In the lab, BN (P63mc) shows a = 2.55 Å (wurtzite, 300 K) and a density of 3.49 g/cm³ (w-BN, wurtzite-like). Within PBEsol, w-boron nitride is found to have a lattice parameter a of 2.542 Å, a c of 4.205 Å, a calculated density of 3.501 g/cm3, an avg. NN distance rNN of 1.560 Å and a closest atom–atom distance of 1.560 Å.

Within PET-OMat-S (machine-learned potential), AgCuNiSn (No. 6) is found to have a ΔEf of 0.0 eV/atom.

Within r2SCAN+rVV10+SOC, a nanosheet of ordered BiSbSe₀.₅Te₂.₅ (No. 8) (1-layer) (remark: doubtful: it includes the strain energy of another functional's geometry) is found to have a ΔEf of -0.1 eV/atom.

Within PBE, the (100) surface plane of Si₂CGe (No. 31) (8.4 Å slab) is found to have an E_vac − E_CBM of 4.5 eV.

The (112̄0) surface plane of CoAuSi₄ (No. 166) (5.9 Å slab) was studied in LDA (remark: doubtful: it includes the strain energy of another functional's geometry), where its specific surface energy equals 1.4 J m-2.

Within r2SCAN+D3(BJ), In₄AlGaP₄As₂ (No. 8) (remark: doubtful: it includes the strain energy of another functional's geometry) is found to have a ΔEf of -0.4 eV/atom.

Measurements on PbSe0.5Te0.5 (alloy, Fm-3m) find a band gap of 0.3 eV (300 K, optical gap). Pb2TeSe (Pmc21) was studied in LDA, where its computed band gap Eg equals 0.3 eV.

Within PBEsol, the (001) surface of RuCoNi (P21/m) (12.3 Å film) is found to have an avg. NN distance rNN of 2.472 Å, a geometric slab thickness excluding atomic radii of 10.19 Å and a closest atom–atom distance of 2.445 Å.

Within LDA, the (010) surface plane of calcium carbide-II (8.2 Å slab) is found to have a VBM depth below vacuum of 5.3 eV.

Within optB88-vdW, the (100) surface plane of PtPdSi (No. 12) (9.8 Å slab) is found to have a N(E) within ~0.2 eV of EF of 0.334 states/eV per atom.

The (101̄0) surface plane of NiAs-type nickel(II) telluride (3.4 Å slab) was studied in PBEsol (remark: doubtful), where its closest atom–atom distance equals 2.576 Å.

Within PBEsol+D3(BJ), the (11-20) surface of Ga2AlSb3 (P3m1) (4.3 Å film) is found to have an E_vac − E_CBM of 3.6 eV.

Within r2SCAN, the (001) surface plane of ordered Zr₀.₂Ti₀.₈N (No. 71) (7.6 Å slab) is found to have a specific surface energy of 2.9 J m-2.

The (010) surface plane of TaNbO₅ (No. 8) (5.8 Å slab) was studied in PBEsol, where its VBM depth below vacuum equals 6.1 eV.

Within r2SCAN+D4, a neutral magnesium vacancy (V_Mg) in ordered Mg₀.₅Zn₀.₅O (No. 115) (supercell size: 32 atoms) is found to have a net μ_spin per cell of 2 μB and a highest spin moment of any atom of 0.281 μB.

Within LDA, the (110) surface plane of TiCo₂Mn (No. 225) (8.0 Å slab) is found to have a computed band gap Eg of 0.0 eV.

The (101) surface plane of LuBa₂Cu₃O₆ (No. 123) (3.6 Å slab) was studied in SevenNet-0 (machine-learned potential), where its specific surface energy equals 0.6 J m-2.

A chlorine atom occupying an oxygen lattice site (Cl_O) (site 2 of 4) in ordered Mg₀.₅Zn₀.₅WO₄ (No. 3) (sublattice concentration 1/16) was studied in PBEsol (remark: doubtful: it includes the strain energy of another functional's geometry), where its energy of substitution equals 3.9 eV.

Measurements on Mg (P63/mmc) find a mean surface energy of 0.79 J/m². The (001) surface plane of magnesium (Mg) (No. 225) (15.8 Å slab) was studied in PBEsol (remark: doubtful: it includes the strain energy of another functional's geometry), where its specific surface energy equals 0.8 J m-2.

Within r2SCAN, a nickel atom occupying a cobalt lattice site (Ni_Co) in a sheet of NbCoTe₂ (sublattice concentration 1/8) is found to have an electron work function of 4.5 eV.

Experimentally, OsSb2 (Pnnm) has a volume of 21.26 Å³/atom (diffraction). Within r2SCAN, marcasite-type osmium diantimonide is found to have a cell volume per atom of 22 Å^3/atom.

In the lab, SnSSe (alloy, P-3m1) shows a band gap of 1.59 eV (nanostructure, diffuse reflectance). Within revPBE+D3(BJ), a neutral Se-on-Sn antisite (site 1 of 2) in SnSSe (P3m1) (24-atom cell) is found to have a computed largest gap near EF of 0.355 eV and a computed HOMO-LUMO gap of 0.355 eV.

A neutral sulfur vacancy (V_S) (site 4 of 4) in TaW₃S₈ (No. 25) (supercell size: 24 atoms) was studied in PBE, where its N(E) within ~0.4 eV of EF equals 0.257 states/eV per atom.

Within PBEsol, a film with its surfaces parallel to the (100) planes of hafnium monosilicide (HfSi) (≈14 Å thick, Hf → Sc substitution at the outermost Hf sites) is found to have an avg. NN distance rNN of 2.551 Å, an out-of-plane distance between the outermost atoms of 12.32 Å and a distance from a substituent to the closest unsubstituted atom of the slab of 2.619 Å.